Simulation summary

1. thallium iron sulfide (TlFeS2) in C2/m: LDA (remark: not the ground state; doubtful) E_f -0.5 eV/atom
2. TaZr2CN2 in Imm2: PBEsol lowest optical phonon frequency at Γ (imaginary shown as negative) 138.3 cm-1
3. Ca3BeN2O in P4/mmm: r2SCAN E_f -1.8 eV/atom
4. Mg-Pd-Al compound MgPd5Al4 in P4/mmm: vdW-DF3-opt1 N(E) within ~0.2 eV of E_F 0.338 states/eV per atom
5. silver hafnium selenide (Ag2HfSe3) in Imm2: PBEsol average volume per atom 26 Å3/atom
6. Ba-Fe-Cd compound Ba2FeCd in R3m: r2SCAN largest single-site spin moment (m_max) 3.238 μ_B
7. WReS3Se in P3m1: rVV10 N(E) within ~0.2 eV of E_F 0.479 states/eV per atom, G_Hill 31.18 GPa, Young's modulus E in the Hill approximation 77.94 GPa, C11 165.5 GPa, C12 25.96 GPa, C13 23.18 GPa
8. CsCdYF6 in P312, on the lattice of RbCdYF6: HSE06 calculated energy band gap 7.3 eV
9. ordered Cd2Sn0.5Si0.5O4 in F-43m: r2SCAN density ρ 6.712 g/cm^3, mean nearest-neighbor separation 1.939 Å, a-axis length 8.950 Å, average Cd-site bond length (6 nearest neighbors) 2.315 Å
10. Ru3LiSi2 in P4/mmm, on the lattice of Ru3ZnSi2: HSE06 N(E) within ~0.2 eV of E_F 0.570 states/eV per atom
11. Co-Ga compound Co7Ga in Fm-3m: LDA net spin moment 1.2 μB/atom
12. CaPtO3 in Cmcm: LDA (remark: doubtful: it includes the strain energy of another functional's geometry) E_f -2.0 eV/atom
13. spinel TiS2, applied [110]–[001] shear of +6.75%: r2SCANh E_strain 12.97 meV per atom, σ_shear 3.051 GPa
14. cadmium magnesium sulfide (Cd2Mg5S7) in R3m: MACE-MPA-0+D3(BJ) (machine-learned potential) E_f -1.3 eV/atom
15. Ti-Mo-Ni-Al compound TiMoNiAl in F-43m: LDA average volume per atom 13 Å3/atom
16. antifluorite Mg2Si, -2.4% axial strain in the [001] direction: PBEsol (remark: without LO-TO splitting) maximum zone-center phonon frequency (no LO-TO splitting) 290 cm-1 [measured: unstrained Mg2Si (Fm-3m): highest zone-centre phonon = 267 cm⁻¹ (at 300 K)]